Simulation summary

According to SevenNet-0+D3(BJ) (machine-learned potential), ordered Cd₂Sn₀.₅Si₀.₅O₄ in F-43m has a formation energy from the elements of -1.6 eV atom⁻¹.
According to DFT (PBEsol), Al3P2As in P3m1 has a calculated direct gap Eg,dir of 2.347 eV.
According to PET-MAD-S 1.6 (machine-learned potential), FeB-type TiSi has a formation energy from the elements of -0.8 eV atom⁻¹. When it is measured, the formation enthalpy is -164.6 kJ/mol (298 K).
At the revPBE level, ordered Na₀.₅Li₀.₅Ta₀.₅Nb₀.₅O₃ in R3 shows a formation energy from the elements of -2.4 eV atom⁻¹.
At the MACE-MPA-0 (machine-learned potential) level, Ba2SrTi3O9 in P4mm (+3% biaxial strain in the (100) plane) shows a mean atomic volume of 14 Å^3/atom.
According to DFT (r2SCAN), L12-ordered Au₃Fe (remark: not the ground state) has a total magnetic moment per atom of 0.8 μB/atom. Measurements on Au3Fe (alloy, Fm-3m) find a saturation moment per atom of 0.725 μB.
According to DFT (r2SCAN), Bi₇Sb in R3m (+2% strain along [0001], no Poisson relaxation) has a strain energy of 1.197 meV atom⁻¹ and a σ_uniaxial (tensile > 0) of 0.530 GPa.
At the WC level, AlWTiC in P-3m1 shows a near-Fermi-level density of states (DOS, window half-width ≈ 0.4 eV) of 0.369 states/eV per atom.
At the DFT (PBE) level, Sn₃TiMg₂O₁₀ in Cm shows a calculated bandgap energy of 2.9 eV.
At the DFT (PBE) level, cubic WO₃ shows a speed of sound (shear waves, polycrystal) of 4.301 km s⁻¹ and a Debye temperature (elastic) of 591.1 K. Measurements on WO3 (phase not stated) find a Debye temperature of 380 K (1 to 55 K, calorimetric, heat capacity).
At the SevenNet-l3i5 (machine-learned potential) level, AgRbBr₂ in P-3m1 (remark: without LO-TO splitting) shows a top zone-centre optical mode of 112 cm⁻¹.
According to DFT (PBEsol), half-Heusler PtYSb has a G_VRH of 53.20 GPa, a Young's modulus (Voigt–Reuss–Hill average) of 137.5 GPa, an elastic stiffness coefficient c11 of 179.9 GPa, an elastic stiffness coefficient c12 of 75.90 GPa and an elastic stiffness coefficient c44 of 54.03 GPa.